Formula & Space group & Case & Method & Remark & Result & observed \\
\hline
Ag$_3$Sb & Pmm2 & +0.5% isotropic strain within the (001) plane & PBE & - & density of states within about 0.2 eV of the Fermi level 0.299 states/eV per atom; mean Fermi velocity 9.263 10⁵ m/s & - \\
Nb$_2$Mo$_2$SSe$_7$ & P3m1 & uniaxial [1$\bar{1}$00] strain of +1.6%, laterally clamped & LDA & doubtful & density of states within about 0.4 eV of the Fermi level 0.384 states/eV per atom & - \\
InBNP & P3m1 & at 8 GPa & PBEsol & - & lowest optical phonon at the zone centre (negative if imaginary) 120.5 cm⁻¹ & - \\
Mg$_3$SSe$_2$ & P3m1 & - & PBE & - & static dielectric constant 7.1 & - \\
NaTaSO$_2$ & P4/mmm & - & LDA & - & electron effective mass 0.26 m_e & - \\
In2Ga4ScAlS12 & P1 & - & MACE-MPA-0 (machine-learned potential) & doubtful: it relaxed to a cell whose proportions differ from the given one's by over 8% & lowest optical phonon at the zone centre (negative if imaginary) 45.89 cm⁻¹ & - \\
W$_2$SSe$_3$ & P$\bar{6}$m2 & - & GFN1-xTB (tight binding) & - & energy relative to the P-3m1 order with 20% unlike pairs -8.787 meV/atom & - \\
Ca$_2$SnTiO$_6$ & Pmm2 & - & r²SCAN & - & bulk modulus 133 GPa & - \\
HfTiO$_4$ & I$\bar{4}$m2 & -1.2% isotropic strain within the (001) plane & PBEsol & - & hole mass (harmonic mean over directions) 2.801 m_e; energy relative to the unstrained cell 3.339 meV/atom; mean in-plane stress, positive in tension -3.393 GPa & - \\
In$_2$Ga$_2$AlAs$_5$ & Cm & - & r²SCAN & - & volume 24.9 Å³/atom & - \\
ZnCdGaAl3O8 & R3m & - & PBE & - & calculated smallest direct gap 2.996 eV & - \\
MgZnO$_2$ & R3m & - & PBE0 & - & calculated smallest direct gap 3.901 eV & MgZnO2 (alloy, P63mc): band gap = 4.5 eV (film) \\
In$_2$Ga$_5$As$_7$ & P1 & +2.4% isotropic strain within the (100) plane & r²SCAN & - & volume 25.1 Å³/atom & - \\
wurtzite ZnS & P63mc & -0.8% biaxial strain in the (0001) plane & PBEsol & - & volume 19.0 Å³/atom & unstrained ZnS (P63mc): volume = 19.81 Å³/atom (diffraction) \\
Ge$_4$S$_2$SeTe & Pm & +1% isotropic strain within the (001) plane & LDA & - & calculated smallest direct gap 0.310 eV & - \\
AgYSe$_2$ & P3m1 & - & PBEsol & - & formation energy -1.05 eV/atom & - \\
NaBiS$_2$ & I4$_1$/amd & +2% isotropic strain within the (001) plane & PET-OMat-S (machine-learned potential) & - & volume 24.7 Å³/atom & - \\
Ti$_2$Cl$_3$I$_3$ & Pm & +0.75% [010] uniaxial strain & PBE+D3(BJ) & - & volume 29.6 Å³/atom & - \\
Sn$_2$Pt$_2$S$_7$Se & P3m1 & -1.5% isotropic strain within the (0001) plane & PBE+D3(BJ) & - & calculated band gap 0.59 eV & - \\
GeVCSn & P3m1 & - & LDA & - & magnetic moment 0.14 μB/atom & - \\
TaNbC$_2$ & P$\bar{6}$m2 & - & PBE & - & volume 13.2 Å³/atom & - \\
CdZnSn$_2$O$_6$ & R3 & +2.25% [0001] uniaxial strain & PBE+D3(BJ) & - & electron effective mass 0.18 m_e & - \\
Na$_2$CuClBr$_2$ & P3m1 & - & PBEsol & - & hole mass (harmonic mean over directions) 1.957 m_e & - \\
VTi$_2$ZrN$_4$ & P2/m & +2% isotropic strain within the (010) plane & PBE & - & density of states within about 0.2 eV of the Fermi level 0.402 states/eV per atom; spin polarisation near the Fermi level -6.95 %; largest spin moment on one atom 1.439 μB & - \\
TiSi2N4 & I-42d & - & MACE-MPA-0 (machine-learned potential) & - & formation energy -1.07 eV/atom & - \\
KAsO$_2$ & R$\bar{3}$m & - & r²SCAN & - & formation energy -1.04 eV/atom & - \\
PtPdGeSi & Cc & - & r²SCAN & doubtful: it includes the strain energy of another functional's geometry & formation energy -0.54 eV/atom & - \\
pyrophanite (MnTiO3) & R-3 & on the lattice of ZnTiO3 & mBJ & - & magnetic moment 1.00 μB/atom & - \\
theta-Ni$_2$Si & P6$_3$/mmc & - & PBE & - & density of states within about 0.2 eV of the Fermi level 0.551 states/eV per atom & - \\
Mg2SSe & P-4m2 & -2% biaxial strain in the (001) plane & PBEsol & - & static dielectric constant 6.9 & - \\
RuCo$_2$NiSi$_8$ & P4/mmm & - & MACE-MPA-0 (machine-learned potential) & - & volume 13.6 Å³/atom & - \\
Re$_4$S$_5$Se$_3$ & Pm & - & PBE+D3(BJ) & - & volume 18.1 Å³/atom & - \\